Calculated properties

[r²SCAN+rVV10] Ba2ZrTiO6 in P4/mmm, [001] axis strained uniaxially by +1%: conduction-band effective mass = 0.73 m0
[DFT-PBEsol] Zn3SeTe2 in P3m1: formation energy from the elements = -0.5 eV atom⁻¹
[DFT-PBEsol] RbCuScN2 in P-4m2, [100] axis strained uniaxially by +1%: magnetic moment = 0.0 μB/atom
[DFT (LDA)] boron phosphide in R3m: Voigt–Reuss–Hill shear modulus = 50.26 GPa, Young's modulus (Voigt–Reuss–Hill average) = 121.6 GPa, elastic stiffness constant C11 = 425.9 GPa, elastic stiffness constant C12 = 114.4 GPa, elastic stiffness constant C13 = 0.15 GPa [measured: BP (F-43m): shear modulus = 157 GPa (polycrystal, derived from nanoindentation modulus and X-ray bulk modulus), Young's modulus = 324 GPa]
[DFT-PBEsol] CoHg5O6 in P3m1: formation energy from the elements = -0.3 eV atom⁻¹
[DFT-PBEsol] vanadium pentasulfide in Cmmm, optimized from a Cmmm geometry: magnetic moment = 0.1 μB/atom
[PW91] HfTi3Si2Ge2 in Pm: formation energy from the elements = -0.6 eV atom⁻¹
[MACE-MPA-0 (machine-learned potential)] Ta3W2C5 in Immm, +1% biaxial strain in the (001) plane: mean atomic volume = 11 Å³/atom
[MACE-MPA-0 (machine-learned potential)] MgCd2Zn3O6 in Cm, [001] axis strained uniaxially by -1.5%: mean atomic volume = 14 Å³/atom
[MACE-MPA-0 (machine-learned potential)] VZrTiN3 in P3m1: mean atomic volume = 10 Å³/atom
[DFT-PBE] rock-salt AgF in Fm-3m, +1.5% biaxial strain in the (001) plane: strain energy per atom = 0.665 meV per atom, mean in-plane stress σ_∥ (positive = tensile) = 0.511 GPa
[rev-vdW-DF2] rhombohedral chromium tribromide: mean atomic volume = 26 Å³/atom [measured: volume = 25.74 Å³/atom (diffraction)]